Simulation summary

1. hexagonal delafossite YCuO2, (0001) biaxial strain, ε = -4.5%: PBEsol cell volume per atom 14 Å^3/atom
2. Ba2FeCu3Ga10 [Cm], external pressure of 2.5 GPa: PET-OMAD-S (machine-learned potential) cell volume per atom 18 Å^3/atom
3. Hf3ZrO8 [Amm2], +1% biaxial strain in the (001) plane: TM cell volume per atom 11 Å^3/atom
4. In3Ga3PAs5 [R3], uniaxial [0001] strain of +0.5%: PBEsol cell volume per atom 25 Å^3/atom
5. Hf4ZnGaN2 [P-6m2]: PET-OMat-S (machine-learned potential) cell volume per atom 16 Å^3/atom
6. Ti2Sn3S6Se4 [P3m1]: vdW-DF2 cell volume per atom 26 Å^3/atom
7. MoAgCl6 [R-3]: r²SCAN cell volume per atom 24 Å^3/atom
8. Al6PSb5 [Pmmm], external pressure of 1.5 GPa: PBEsol cell volume per atom 20 Å^3/atom
9. Fe5Pt6Pd [Cmmm], ferromagnetic order: PBEsol cell volume per atom 14 Å^3/atom
10. Bi2SbGaS6 [R3m], external pressure of 6 GPa: r2SCAN+D3(BJ) cell volume per atom 21 Å^3/atom
11. ordered In0.625Al0.375P0.5Sb0.5 [R3m]: HSE06 cell volume per atom 28 Å^3/atom
12. Hf3CdHg2Ga6 [C2/m], external pressure of 3 GPa: PET-MAD-S 1.6 (machine-learned potential) cell volume per atom 17 Å^3/atom
13. TaCoSi [F-43m]: r²SCAN cell volume per atom 15 Å^3/atom
14. Sn5SSe4 [C2/m], at 3 GPa: PET-OMAD-S (machine-learned potential) cell volume per atom 24 Å^3/atom
15. GdAgGe [P63/mmc]: PET-OMat-S (machine-learned potential) cell volume per atom 22 Å^3/atom; vs lab value: GdAgGe (P-62m): volume 20.92 Å³/atom (diffraction)
16. Sn7C [Pm]: r²SCAN cell volume per atom 30 Å^3/atom
17. C4H8N2O4 [C2/m]: r2SCAN+D3(BJ) cell volume per atom 9 Å^3/atom; vs lab value: volume 9.35 Å³/atom (diffraction)
18. HgIn4P4Te [R3m]: r2SCANh+SOC cell volume per atom 27 Å^3/atom
19. WPt4Ni3 [I4/mmm]: PET-OMat-S (machine-learned potential) cell volume per atom 14 Å^3/atom
20. ScWO4 [I41/a]: r²SCAN cell volume per atom 11 Å^3/atom
21. MoN (molybdenum mononitride) [P63/mmc], (11-20) biaxial strain, ε = -1.5%: r²SCAN cell volume per atom 10 Å^3/atom; vs lab value: unstrained MoN (P63mc): volume 10.01 Å³/atom (diffraction)
22. ordered Ga0.6Al0.4As0.4Sb0.6 [I-4m2]: r²SCAN cell volume per atom 26 Å^3/atom
23. Co2PdSi2 [P4/mbm]: PET-OMat-S (machine-learned potential) cell volume per atom 12 Å^3/atom
24. C6H12N2PdS4 [P-1], (100) biaxial strain, ε = -1%: rVV10 cell volume per atom 11 Å^3/atom